First-principles data

When As (R-3m) is measured, the volume is 21.53 Å³/atom (diffraction). According to WC, As (Pm-3m) has a V/N of 20 Å^3/atom.
At the SevenNet-0 (machine-learned potential) level, LaYAl2O6 (P-3m1) (remark: without LO-TO splitting) shows a highest Γ-point phonon frequency of 857 1/cm.
At the DFT (PBEsol) level, B27 TiSi (biaxial ε_∥ = -1.5%, (010) plane) shows a V/N of 14 Å^3/atom.
At the DFT (PBE) level, Pd3Bi2S2 (R-3m) shows a DOS near E_F (about ±0.2 eV) of 0.444 states/eV per atom.
According to PBE+D3(BJ), 3R-AgAlO2 has an electron effective mass m* of 0.27 m_0.
Experiment gives Ta2O5 (Amm2) a band gap of 4.0 eV (powder, diffuse reflectance). At the PBE0 level, Ta2O5 (Pbam) shows a calculated E_g^dir of 4.777 eV.
At the r2SCAN meta-GGA level, Cd4SnS3Te2 (I4mm) (pressure: 1.5 GPa) shows a volume change of -2.681 %.
As measured, unstrained WSe2 (P63/mmc) has a smallest direct gap of 1.62 eV (spectroscopic ellipsometry). According to GFN1-xTB (tight binding), 2H-WSe2 (biaxial ε_∥ = +2.4%, (0001) plane) has a calculated E_g^dir of 1.639 eV.
At the PBE+D3(BJ) level, NbWS2Se2 (P-6m2) (+3% [0001] uniaxial strain, lateral dimensions fixed) shows a DOS near E_F (about ±0.2 eV) of 0.482 states/eV per atom, a total energy per atom referenced to zero strain of 2.682 meV/atom and a σ (uniaxial, tension positive) of 1.572 GPa.
According to DFT (PBE), Zn8S7Se (Pm) has a lattice parameter a of 6.705 angstrom, a length of lattice vector b of 3.871 angstrom, a c-axis length of 12.70 angstrom, a theoretical density of 4.162 g/cc, an average nearest-neighbor distance of 2.364 angstrom and a lattice angle β of the conventional cell of 90.00 °.
According to rev-vdW-DF2, Si5C7 (Amm2) (at 0.5 GPa) has a DOS near E_F (about ±0.4 eV) of 0.243 states/eV per atom.
At the vdW-DF level, AgO4I (I-42m) (biaxial ε_∥ = +2%, (001) plane) (remark: without LO-TO splitting) shows a highest Γ-point phonon frequency of 649 1/cm.